Computed values

Crystal & Space group & Method & Result & measured \\
\hline
Ca3Tl2Pb & Cmmm & r2SCAN & occupation n_6s per Tl atom 1.7; mean energy of the filled thallium 6s states measured from the Fermi level -6.65 eV; occupation n_6p per Tl atom 2.6; mean energy of the filled thallium 6p states measured from the Fermi level -1.56 eV; occupation n_6s per Pb atom 1.8; mean energy of the filled lead 6s states measured from the Fermi level -8.58 eV & - \\
Pb2UO5 & C2/c & r2SCAN shifted to the HSE06 gap & direct-transition absorption onset at α = 1 × 10⁴ cm⁻¹ 3.65 eV; calculated onset energy in excess of the band gap E_g 0.54 eV; direct-transition absorption onset at α = 10 × 10⁴ cm⁻¹ 4.08 eV; optical absorption coefficient for vertical transitions at a wavelength of 589 nm 0.00 per μm; ideal solar cell efficiency for a 0.5 μm thick absorber with direct absorption only 1.5 % & - \\
MgPt6Ga8 & R-3 & r2SCAN & elastic constant C15 -4.9 GPa & - \\
BaTeO3 & Pnma & r2SCAN & V/N 19.9 Å³ per atom & BaTeO3 (P21/m): volume 18.76 Å³/atom (diffraction) \\